DFT results

Calculations on orthorhombic Zr2Ag2Tl3Sn (Fmmm) with SevenNet-0 (machine-learned potential) yield a lowest optical phonon at the zone centre (negative if imaginary) of 10.91 cm⁻¹.

Calculations on rhombohedral magnesium germanium nitride (R-3m) with HSE06 yield a calculated smallest direct gap of 4.356 eV and a hole mass (harmonic mean over directions) of 0.648 m_e. When MgGeN2 (Pna21) is measured, the band gap is 4.28 eV (film, optical transmittance).

Calculations on Hg3SeTe2 (I-4m2) (at 4 GPa) with Stillinger-Weber (force field) yield a volume of 29.4 Å³/atom.

Calculations on tetragonal LaAgC (P4/nmm) with MACE-MPA-0 (machine-learned potential) yield a volume of 22.0 Å³/atom.

With PET-MAD-S 1.6 (machine-learned potential), we obtain for hexagonal ZrAgGa (P-62m) a lowest optical phonon at the zone centre (negative if imaginary) of 63.49 cm⁻¹.

With r2SCAN-L, we obtain for trigonal ScAlSi2 (P-3m1) (lattice fixed to that of LaAlSi2) (remark: doubtful) a density of states within about 0.2 eV of the Fermi level of 0.332 states/eV per atom.

With GGA-PBEsol, we obtain for orthorhombic ordered In0.25Sc0.75N (Imm2) a formation energy of -1.42 eV/atom.

Calculations on monoclinic TiCr2S6 (C2/m) (uniaxial ε_[010] = +1.5%, ε⊥ = 0) with rVV10 yield a density of states within about 0.2 eV of the Fermi level of 0.480 states/eV per atom, a spin polarisation near the Fermi level of 65.92 %, a largest spin moment on one atom of 2.286 μB, an energy relative to the unstrained cell of 1.549 meV/atom and a uniaxial stress, positive in tension of 1.852 GPa.

With PBEsol+SOC, we obtain for tetragonal NiPtAuZn (P4/mmm) (FM state) a net magnetic moment of 0.05 μB/atom.

With TASK, we obtain for Cs2Cu2ZrTe4 (C222) a calculated smallest direct gap of 1.598 eV.

Calculations on orthorhombic Ir2Co3PtAl2 (Pmmm) (+1% (001) biaxial strain, out-of-plane dimension fixed) with HISS yield a calculated band gap of 0.00 eV.

Calculations on triclinic CaNbVO6 (P-1) (P-1 configuration, 67% heteroatomic pairs) with HSE06 yield an onset of strong absorption (10 per μm) of 4.451 eV, a reflectance at 589 nm of 13.65 %, a refractive index at 589 nm of 2.172, an extinction coefficient at 589 nm of 0.000, a refractive index at 193 nm of 2.565 and an extinction coefficient at 193 nm of 0.810.